Calculated properties

[r2SCAN] Nb2BAs (P63/mmc), (11-20) surface, 8.4 Å film: surface energy = 2.7 J/m²
[MACE-MPA-0 (machine-learned potential)] Zr6ON (P312): transverse speed of sound in a polycrystal = 2.855 km/s, elastic Debye temperature = 361.9 K
[r2SCAN] ZnCd2S2Te(010) slab (Imm2), 4.2 Å film: calculated smallest direct gap = 1.707 eV
[HSE06] MnPtCu2 intermetallic (I4/mmm) (remark: doubtful: it includes the strain energy of another functional's geometry): formation energy = -0.4 eV per atom
[r2SCAN] tetragonal spinel V2MnO4 (I4_1/amd), Co-for-vanadium substitution, 1 in 8 (remark: not the ground state; doubtful: the reference from which the result counts may be unsound): substitution energy = 2.7 eV
[r²SCAN+D3(BJ)] TaW2S5Se (Cm), P substituting for S (site 3 of 3), 20% P: density of states within about 0.4 eV of the Fermi level = 0.504 states/eV per atom
[SCAN] Sn3Ge3Si4 (Cm), neutral vacancy on the Ge sublattice (next to 1 Ge and 3 Si), 30-atom cell, from the pure elements (remark: doubtful: it includes the strain energy of another functional's geometry): formation energy = 2.1 eV
[HSE06] Al4N3P (Cmc2_1), C-for-N substitution (site 1 of 2), 1 in 18: calculated widest gap near the Fermi level = 1.328 eV, calculated gap between filled and empty levels = 1.025 eV, net spin moment of the cell = 1 μB, largest spin moment on one atom = 0.374 μB
[LDA] Ca3MgPd8 intermetallic (R3m), Hf-for-Ca substitution (next to 3 Ca, 1 Mg and 12 Pd), 1 in 12: density of states within about 0.4 eV of the Fermi level = 0.622 states/eV per atom
[r2SCAN] Sr3Na3As2Sb (P-62m): formation energy = -1.1 eV per atom
[SevenNet-l3i5 (machine-learned potential)] NbCoAl intermetallic (I4mm), vanadium-for-Nb substitution, 1 in 9: substitution energy = 0.1 eV
[PBEsol] MnFe6Al5 intermetallic, thin (010)-oriented layer, about 12 Å thick ({110} on the underlying cubic axes), with Mg for the outermost Al: density of states within about 0.2 eV of the Fermi level = 0.983 states/eV per atom, spin polarisation near the Fermi level = -2.40 %, largest spin moment on one atom = 2.081 μB
[MS-B86bl] cadmium iron oxide CdFe2O4 (I4_1/amd), neutral F interstitial, 28-atom cell: calculated widest gap near the Fermi level = 0.319 eV, calculated gap between filled and empty levels = 0.319 eV; vs measured: CdFe2O4 (Fd-3m): band gap 2.3 eV (n-type)
[LDA] HfTi2N4 (Cmcm): density of states within about 0.4 eV of the Fermi level = 0.097 states/eV per atom
[AM05] AgRbSiF6 (P312), neutral H interstitial, 27-atom cell, from the pure elements (remark: doubtful: it includes the strain energy of another functional's geometry): formation energy = 0.7 eV
[PBEsol+D3] Sr2SbAsO6 (C2/m) (remark: doubtful): electron effective mass = 0.32 electron masses
[r2SCAN] MnCoAl2 intermetallic (Fm-3m), neutral vacancy on the Al sublattice, 32-atom cell: mean outward shift of the defect site's first shell of neighbours = -0.326 Å, largest shift of a host atom = 0.707 Å
[PBEsol] TaNi4Ga intermetallic (C2/m), (010)-oriented surface, 15.5 Å film: density of states within about 0.2 eV of the Fermi level = 0.657 states/eV per atom
[r²SCAN+SOC] Zn5Hg2S6Se (P1), neutral vacancy on the Hg sublattice (next to 4 S), 28-atom cell, from the pure elements (remark: doubtful: it includes the strain energy of another functional's geometry): formation energy = 2.8 eV
[MS-B86bl] barium silver bismuth sulfide BaAgBiS3 (P2_1/m), neutral Ba-on-Bi antisite defect, 24-atom cell, from the pure elements (remark: doubtful: it includes the strain energy of another functional's geometry): formation energy = -2.7 eV
[AM05] MgCN2 (R-3m): calculated widest gap near the Fermi level = 3.836 eV, calculated gap between filled and empty levels = 3.836 eV
[MACE-MPA-0 (machine-learned potential)] hafnium zirconium niobium nitride HfZr2NbN4 (R3m), (11-20)-oriented surface, 4.8 Å film: surface energy = 2.4 J/m²
[HSEsol] Al2PSb(11-20) slab (R3m), 8.2 Å film: calculated smallest direct gap = 1.730 eV
[MACE-MPA-0 (machine-learned potential)] delafossite AgAlO2 (R-3m): volume = 12 Å³ per atom; vs measured: AgAlO2 (P63/mmc): volume 11.09 Å³/atom (diffraction)
[HISS] Mg3CdZn3O7 (Cm), neutral Zn vacancy (site 3 of 3), 28-atom cell: calculated gap between filled and empty levels = 1.797 eV, net spin moment of the cell = 2 μB, largest spin moment on one atom = 0.806 μB
[rev-vdW-DF2] Cu6ZnCdSn4O12 (I4mm): calculated band gap = 0.0 eV
[PBEsol] CaLa4Au5 intermetallic (P4/mmm): density of states within about 0.2 eV of the Fermi level = 0.848 states/eV per atom
[HSE12] molybdenum nickel boride MoNiB2, thin (001)-oriented layer, about 13 Å thick (on the ordered crystal's own axes): density of states within about 0.2 eV of the Fermi level = 0.166 states/eV per atom
[r2SCAN] hafnium tantalum molybdenum silicide Hf2TaMoSi2 (Pmn2_1): formation energy = -0.8 eV per atom
[optPBE-vdW] Mg6Pd5Sn intermetallic (Immm), (001)-oriented surface, 13.3 Å film (remark: doubtful): density of states within about 0.2 eV of the Fermi level = 0.355 states/eV per atom
[PBEsol] CoPtNi3 intermetallic (I4mm): transverse speed of sound in a polycrystal = 2.890 km/s, elastic Debye temperature = 426.6 K
[LDA] TiCo2NiSi5 (P3m1), Nb substituting for Ti, 1 in 4 (remark: doubtful: it includes the strain energy of another functional's geometry): substitution energy = 0.6 eV